Computed values

DFT (PBEsol) run on SnSi2 [I-4m2], on the lattice of GeSi2 finished: mean distance to the closest neighbouring atom = 2.362 Å, average of the 4 shortest interatomic distances from the Sn site = 2.446 Å
GW (G₀W₀@PBE) run on cubic diamond (C), at 10 GPa finished: calculated min. direct gap = 7.449 eV [measured: C (diamond, Fd-3m) at ambient pressure: smallest direct gap 7.2 eV (298 K)]
RPBE run on hcp Mg [P63/mmc], at 2 GPa finished: atomic volume = 22.3 Å^3/atom [measured: Mg (P63/mmc) at ambient pressure: volume 23.24 Å³/atom (diffraction)]
PBE+D3 run on zinc blende AlP [F4̄3m, #216] finished: calculated bandgap energy = 1.69 eV [measured: band gap 2.45 eV (300 K, indirect absorption edge)]
r2SCAN meta-GGA run on AlAg [I4₁/amd, #141] finished: density of states N(E) averaged over approximately EF ± 0.2 eV = 0.339 states/eV per atom, avg. Fermi velocity vF = 10.34 10⁵ m/s
DFT (PBEsol) run on zinc-blende GaP [F-43m], +1% biaxial strain in the (001) plane finished: CBM effective mass = 0.33 m0 [measured: unstrained GaP (zincblende, F-43m): electron mass 0.35 m_e (X minimum)]
MACE-MPA-0+D3(BJ) (machine-learned potential) run on delafossite CuRhO2 [R-3m], +1.6% biaxial strain in the (0001) plane, other dimensions held finished: ΔE vs. the undeformed cell = 4.459 meV/atom, direction-averaged in-plane stress σip (positive for tension) = 3.717 GPa
PET-OMat-S (machine-learned potential) run on half-Heusler BiNiSc [F4̄3m, #216] finished: directionally averaged lattice thermal conductivity κL at room temperature = 9.569 W/(m·K), average κL at room temperature (isotopically pure) = 9.675 W/(m·K)
PET-OMAD-S (machine-learned potential) run on MoP [I4₁md, #109] finished: atomic volume = 14.2 Å^3/atom [measured: MoP (P-6m2): volume 14.35 Å³/atom (diffraction)]
DFT (PBEsol) run on zinc blende BN, -1% biaxial strain in the (110) plane finished: hole eff. mass (directional harmonic avg.) = 0.520 m0, ΔE vs. the undeformed cell = 4.046 meV/atom, direction-averaged in-plane stress σip (positive for tension) = -10.70 GPa
DFT (PBE) run on zircon-type HfSiO₄, at 3 GPa finished: calculated min. direct gap = 5.674 eV
DFT (PBEsol) run on AlCo₂Ta [P4/mmm, #123] finished: lowest q = 0 optical phonon frequency ν_opt (minus sign if imaginary) = 144.1 cm⁻¹, phonon-limited in-plane resistivity ρab at room temperature = 20.84 μΩ-cm, c-axis ρe-ph at room temperature = 13.17 μΩ-cm, electron-phonon coupling strength λ = 0.595, average distance an electron travels between collisions at room temperature = 8.163 nm
AM05 run on ferroelectric NbLiO₃, at 4 GPa (remark: doubtful) finished: CBM effective mass = 1.03 m0
DFT (PBE) run on B2 WMo [Pm-3m] finished: density of states N(E) averaged over approximately EF ± 0.2 eV = 0.514 states/eV per atom, avg. Fermi velocity vF = 6.428 10⁵ m/s, directionally averaged bare plasma frequency = 7.637 eV, orientation-averaged ρλ product = 6.979 10⁻¹⁶ Ω m²
PBEsol on HSE06 bands+SOC run on w-AlN finished: basal-plane hole mobility at room temperature = 26.92 cm2/V·s, c-axis hole mobility at room temperature = 154.2 cm2/V·s, average hole mobility in the strained plane at room temperature = 26.92 cm2/V·s, hole mobility μ⊥ at room temperature (perpendicular to the strain plane) = 154.2 cm2/V·s [measured: hole mobility 14 cm²/(V s) (wurtzite, highest value), hole mobility 14 cm²/(V s) (wurtzite, 300 K, intrinsic)]
DFT-LDA run on AgSrP [P6₃/mmc, #194] (remark: doubtful: the gap is so narrow that the bands may be crossed or inverted) finished: calculated min. direct gap = 0.236 eV
DFT (PBEsol) run on Pd [Fm-3m], at 2 GPa finished: second-order elastic constant C44 = 79.68 GPa, ν_VRH = 0.381, aggregate compressional wave velocity VP = 4.848 km s⁻¹, transverse sound velocity vt of the polycrystalline aggregate = 2.126 km s⁻¹, elastic Debye temperature θD = 293.8 K [measured: Pd (Fm-3m) at ambient pressure: C44 71.6 GPa (single crystal, 298 K), longitudinal speed of sound 4.68 km/s, Debye temperature 275 K (from elastic constants, elastic constants extrapolated to 0 K); Pd (fcc, Fm-3m) at ambient pressure: Poisson's ratio 0.39 (298 K, annealed), transverse speed of sound 1900 m/s, or 1.9 km/s]
DFT (PBEsol) run on Ba3CaS4 [Pm-3m] finished: bulk modulus B = 49 GPa
r2SCAN meta-GGA run on NaSbF6 [Fm-3m] (remark: doubtful) finished: hole eff. mass (directional harmonic avg.) = 4.836 m0
DFT (PBEsol) run on ScAl2N3 [I-4m2] finished: atomic volume = 11.7 Å^3/atom
DFT-LDA run on Sn3SiO8 [Immm] finished: formation energy per atom = -2.21 eV atom⁻¹
SevenNet-0 (machine-learned potential) run on MoW₂VC₄ [Pmm2, #25] finished: bulk modulus B = 351 GPa
vdW-DF-C09 run on Sr2ZnN2 [I4/mmm] finished: atomic volume = 18.4 Å^3/atom [measured: volume 19.24 Å³/atom (diffraction)]
GW (G₀W₀@PBEsol) run on GaSrGeH [P3m1, #156] finished: calculated bandgap energy = 0.86 eV